{"formula": "V2Mn", "sg": "P-3m1", "case": "(0001) surface, 13.0 Å film", "xc": "SevenNet-l3i5 (machine-learned potential)", "surface formation energy [J/m²]": 2.96}
{"formula": "SrCaTiSnO6", "sg": "Pmmm, No. 47", "xc": "DFT (PBEsol)", "theoretical band gap Eg [eV]": 2.90}
{"formula": "rutile magnesium fluoride", "experimental value": "volume 10.73 Å³/atom (diffraction)", "xc": "DFT (PBEsol)", "atomic volume [Å3/atom]": 10.9}
{"formula": "Rh2O3(II)-type indium oxide(010) surface", "case": "slab thickness = 11.2 Å", "experimental value": "bulk In2O3 (cubic bixbyite, Ia-3): band gap 2.9 eV", "xc": "DFT (PBEsol)", "theoretical direct gap Eg,dir [eV]": 0.162}
{"formula": "ordered Hf0.5Ti0.5C(10-10) surface", "sg": "R-3m, No. 166", "case": "slab thickness = 3.6 Å", "xc": "DFT-LDA", "EA [eV]": 3.54}
{"formula": "InAl3As2Sb2", "sg": "Pm, No. 6", "xc": "DFT-LDA", "electron effective mass [m₀]": 0.15}
{"formula": "A15 niobium-tin", "case": "As substitutional on Sn (AsSn), doped with 25% arsenic", "xc": "DFT-LDA", "remark": "doubtful", "density of states within about 0.4 eV of the Fermi energy [states/eV per atom]": 0.904}
{"formula": "Ga3Al5As8", "sg": "P3m1", "case": "Sn substituting for Ga (site 2 of 3), 1 in 9", "xc": "DFT (PBEsol)", "remark": "doubtful", "net spin magnetic moment per cell [Bohr magnetons]": 0.369, "maximum site-projected spin moment [Bohr magnetons]": 0.058}